Compound  Symmetry  Case  Theory  Computed band gap [eV]  experiment
cubic barium zirconate  Pm-3m, no. 221  +1.5% biaxial strain in the (001) plane, other dimensions held  GW (G0W0@PBEsol)  4.68  unstrained BaZrO3 (cubic perovskite, Pm-3m): band gap 5.3 eV
GaInSc2O6  R-3, no. 148  R-3 order with 0% unlike pairs  PBE  3.78  -
Pt3CaSrO8  R3m, no. 160  -  PBEsol  0.70  -
InSe (indium monoselenide)  -  two-dimensional structure  HSE06@PBE  2.06  -
rock-salt potassium bromide  -  -  GW (G0W0@PBE)  7.15  band gap 7.4 eV
Sb2Te3 (antimony telluride)  -  two-dimensional structure  r2SCAN+D3(BJ)  0.96  -
Ta2ZrSi6  C222, no. 21  -2.4% biaxial strain in the (010) plane, other dimensions held  LAK  0.00  -
BeZnS2  R3m  +3% biaxial strain in the (0001) plane  GW (G0W0@PBE)  4.31  -
HgMg5STe2Se3  Cm, no. 8  -  HSE06@PBE  2.22  -
h-boron nitride  P63/mmc, no. 194  at 4.5 GPa  GW (G0W0@PBE)  4.60  BN (hexagonal, P63/mmc) at ambient pressure: band gap 6.4 eV (approximate)
SnMg4GeSi2N8  P1, no. 1  +2.25% uniaxial strain along [100], other dimensions held  PBE  2.54  -
Al2Ga2SbAs3  Fmm2, no. 42  +5.4% shear strain between [001] and [010]  HSE06@PBE  0.97  -
LuAlO3  P3m1, no. 156  -  HSE06  4.79  -
Zr3Si3N8  C2, no. 5  -  HSE06@PBE  2.84  -
SnGeSSe  Pm  -1% biaxial strain in the (001) plane  HSE06@PBE  1.00  -
AlIn2P2As  P3m1, no. 156  at 1 GPa  GW (G0W0@PBE)  1.48  -
NiFeBP  Pm, no. 6  at 8 GPa  PBE  0.00  -
wurtzite zinc oxide  P63mc, no. 186  +2.4% uniaxial strain along [0001], other dimensions held  HSEsol  2.21  unstrained ZnO (P63mc): band gap 3.4 eV (0 K)
14H-silicon carbide  P3m1, no. 156  +0.8% biaxial strain in the (0001) plane  PBE0@PBE  3.30  unstrained SiC (4H, P63mc): band gap 3.3 eV (indirect)
CoPtNi2Si4  Pm  -2% uniaxial strain along [001]  PBEsol  0.00  -
Zn2SeTe  R3m, no. 160  +2% uniaxial strain along [0001], other dimensions held  PBEsol  0.41  unstrained ZnSe0.5Te0.5 (alloy, F-43m): band gap 2.12 eV
WMoTe4  -  sheet  HSE06@PBE  1.60  -
InGaPAs  R3m  +1.5% biaxial strain in the (0001) plane  B3LYP  1.00  -
SeO2 (selenium dioxide)  P41212, no. 92  -  HSE06@PBE  3.40  -
Ga4ZnCdO8  F-43m, no. 216  at 20 GPa  HSE06@PBE  4.21  -
Zr2CSe MAX phase  -  -  PBEsol  0.00  band gap 0 eV (211 MAX phase, hexagonal, metallic, no gap)
VHf2N3  P2/m, no. 10  -1.2% biaxial strain in the (001) plane  PBEsol  0.00  -
CoPtO2 delafossite  -  +2% uniaxial strain along [0001]  PBE  0.00  unstrained CoPtO2 (delafossite 3R, R-3m): band gap 0 eV (metallic, no gap)
GaC2N  P2221  -  HSE06@PBE  1.73  -
SnVS2Se2  P3m1, no. 156  on the lattice of NbSnS2Se2  rev-vdW-DF2  0.00  -
ZnCd2Cl6  C2/m, no. 12  -  PBE0@PBE  5.65  -
HfTi2Sr3O9  P4/mmm, no. 123  -  r2SCAN  2.14  -